r²SCAN gives Be2Ta (space group No. 227) (at 6 GPa) a mean atomic volume of 11.1 Å³/atom.
r2SCAN+rVV10 gives BiRuO3 (space group R3c) (+0.75% uniaxial strain along [0001]) a density of states N(E) averaged over approximately EF ± 0.2 eV of 0.652 states/eV per atom.
HSE06@PBE gives a sheet of WSeTe (-2.4% biaxial strain in its plane) an ionization energy of 4.88 eV.
As measured, unstrained TiO2 (rutile, P42/mnm) has a smallest direct gap of 3.2 eV. HSE gives rutile TiO2 (space group P42/mnm) (-1% biaxial strain in the (001) plane) a calculated minimum direct energy gap of 3.326 eV.
AM05 gives an ultrathin sheet of MoSTe (remark: without LO-TO splitting) a highest optical phonon frequency at Γ of 413 cm^-1.
As measured, Ta (Im-3m) has a density of 16.7 g/cm³ (bcc, 293 K) and a = 3.303 Å (body-centered cubic, 293 K). GGA-PBE predicts that Ta (space group No. 229) has a density of 16.45 g/cc, a mean nearest-neighbour distance of 2.874 angstrom, an a of 3.318 angstrom and a mean bond length between the Ta site and its 8 nearest neighbours of 2.874 angstrom.
Experimentally, AlSb (F-43m) at ambient pressure has a volume of 28.86 Å³/atom (diffraction). PET-OMat-S (machine-learned potential) predicts that AlSb (at 3 GPa) has a mean atomic volume of 28.6 Å³/atom.
GGA-PBE predicts that δ-Pd2Al3 has a density of states N(E) averaged over approximately EF ± 0.2 eV of 0.232 states/eV per atom.
AM05 gives hexagonal diamond Sn (space group P63/mmc) (remark: doubtful) a density of states N(E) averaged over approximately EF ± 0.2 eV of 0.043 states/eV per atom.
PBE+D3 gives half-Heusler LiZnN (+1.6% biaxial strain in the (110) plane) a lowest zone-center optical phonon frequency (negative if imaginary) of 299.8 cm^-1.
GGA-PBE gives La2FeTiO6 (space group No. 123) (at 6 GPa) a density of states N(E) averaged over approximately EF ± 0.2 eV of 0.270 states/eV per atom, a spin polarization ratio near the Fermi energy of -67.97 % and a highest spin moment of any atom of 2.927 μ_B.
PW91 predicts that an ultrathin sheet of HfPt2SSe5 (-1% uniaxial strain along a shortest lattice vector) (remark: doubtful) has an ionization energy of 5.47 eV.
GGA-PBE gives Pb6SnS7 (space group No. 166) a mean atomic volume of 26.8 Å³/atom.
WC gives Ga3Al2As3Bi2 (space group No. 160) (on the lattice of Ga3Al2Sb3Bi2) a density of states N(E) averaged over approximately EF ± 0.2 eV of 0.106 states/eV per atom.
GGA-PBE predicts that ordered Hf0.5Zr0.5O2 (space group No. 59) (at 8 GPa) has a calculated minimum direct energy gap of 4.367 eV.
GGA-PBE gives TiTaMoCo9 (space group P4mm) a density of states N(E) averaged over approximately EF ± 0.4 eV of 1.005 states/eV per atom.